crystal	space group	case	measured	theory	remark	result
hexagonal WSi2	P6222	-1% equibiaxial strain in (10-10)	WSi2 (I4/mmm): highest zone-centre phonon = 450 cm⁻¹ (film, Raman scattering)	PET-MAD-S 1.6+D3(BJ) (machine-learned potential)	without LO-TO splitting	maximum zone-center phonon frequency (no LO-TO splitting) 459 cm^-1
Sc2In3GaN6	C2/m	-	-	r2SCAN	-	mean distance between the gallium site and the 6 closest atoms 2.193 Å
Cu4SnSiS6	Cm	-2.4% equibiaxial strain in (001)	unstrained Cu2Sn0.5Si0.5S3 (alloy, Cc): band gap = 1.4 eV	GW (G0W0 from PBEsol)	-	calculated lowest direct bandgap 0.988 eV
ZrRu3B	Pm-3m	-	-	SevenNet-l3i5 (machine-learned potential)	-	volume 14.0 Å3/atom
SrBi2O6	P-31m	+3% equibiaxial strain in (10-10)	unstrained SrBi2O6 (P-31m): volume = 15.77 Å³/atom (diffraction)	PET-MAD-S 1.6 (machine-learned potential)	-	volume 16.6 Å3/atom
2H-Ag	-	+2% equibiaxial strain in (11-20), other strain components zero	-	EAM (force field)	-	lowest zone-centre optic mode frequency (negative when imaginary) 68.29 cm^-1
LiZnAs	P4/nmm	-	-	N12	-	lowest zone-centre optic mode frequency (negative when imaginary) 86.15 cm^-1
ScNi3B2	P6/mmm	-	-	MS-B86bl	-	near-Fermi-level density of states (DOS, window half-width ≈ 0.4 eV) 0.536 states/eV per atom
Zr2SSe2Te	P3m1	-	-	LDA	-	enthalpy of formation -1.33 eV atom⁻¹
RbMgCl3	Pm-3m	+1% equibiaxial strain in (110)	-	r2SCAN+D4	-	energy relative to the unstrained structure 1.135 meV per atom; avg. in-plane stress (+ = tension) 0.721 GPa
RbNaCdS2	I-4m2	-	-	PBEsol+D3(BJ)	-	calculated lowest direct bandgap 1.484 eV
BaCaZnS3	Cmcm	-	-	PBEsol	-	calculated band gap Eg 1.98 eV
KAlC2O6	R-3	-	-	LDA	doubtful	harmonic average of the effective mass of holes over crystal directions 3.523 m0
Zr3NiO	Cmcm	+2% equibiaxial strain in (001), other strain components zero	-	PBEsol	-	lowest zone-centre optic mode frequency (negative when imaginary) 84.70 cm^-1
SnSi3O8	Cmmm	-	-	GW (G0W0 from r2SCAN)	-	calculated lowest direct bandgap 6.314 eV
CaSb2TiO6	R3	-	-	PBEsol	-	low-frequency dielectric constant 17.7
Be2HgZn3Te6	P3m1	-	-	PBEsol	-	calculated lowest direct bandgap 0.698 eV
Ge3S5Se	Cm	+1% equibiaxial strain in (001)	-	rVV10	without LO-TO splitting	maximum zone-center phonon frequency (no LO-TO splitting) 349 cm^-1
CaMgSe2	Cmcm	-	-	PBEsol	-	enthalpy of formation -1.57 eV atom⁻¹
Ti3ZrRu4	Pmmm	-	-	PBEsol	without LO-TO splitting	maximum zone-center phonon frequency (no LO-TO splitting) 287 cm^-1
YScO3	P63/mmc	-	-	SevenNet-l3i5 (machine-learned potential)	-	volume 13.9 Å3/atom
ScMo5	C2/m	pressure: 3 GPa	-	r2SCAN+D3(BJ)	-	near-Fermi-level density of states (DOS, window half-width ≈ 0.2 eV) 0.633 states/eV per atom
La4Au2Zn5Ag	Fmm2	-	-	r2SCAN	-	enthalpy of formation -0.54 eV atom⁻¹
MnSiO3	R-3	lattice fixed to that of MnGeO3	-	BLYP	-	largest local magnetic moment (spin contribution) 4.535 Bohr magnetons
CdZn4S3Te2	Imm2	-	-	TASK	-	harmonic average of the effective mass of holes over crystal directions 0.559 m0
Zn4Hf3SnO12	P-1	-	-	PBEsol	-	effective mass of electrons 0.30 m0
MoCu3	Fm-3m	-	-	PBEsol	-	volume 12.4 Å3/atom
Sn2CrMoS8	P3m1	-	-	mTASK	not the ground state	net magnetic moment μ 0.17 Bohr magnetons per atom
Pt3Pd	Cmmm	-	-	r2SCAN	-	mass density 18.94 g/cm³; ⟨dNN⟩ 2.767 Å; a-axis lattice constant 5.581 Å; b 7.855 Å; lattice constant c 2.767 Å; mean distance between the palladium site and the 12 closest atoms 2.778 Å
In5AlAs6	P3m1	-1.5% strain applied along the [1-100] axis	-	PBEsol	without LO-TO splitting	maximum zone-center phonon frequency (no LO-TO splitting) 345 cm^-1
HP3-SiS2	-	-	-	r2SCAN	-	Tr(κL)/3 at 300 K 14.97 W/(m K); in-plane (⊥ c) lattice thermal conductivity at 300 K 13.40 W/(m K); κL,c(300 K) 18.09 W/(m K); directionally averaged lattice thermal conductivity at 300 K without isotope scattering 15.24 W/(m K)
NbAsS	Immm	-	-	BEEF-vdW	-	enthalpy of formation -0.67 eV atom⁻¹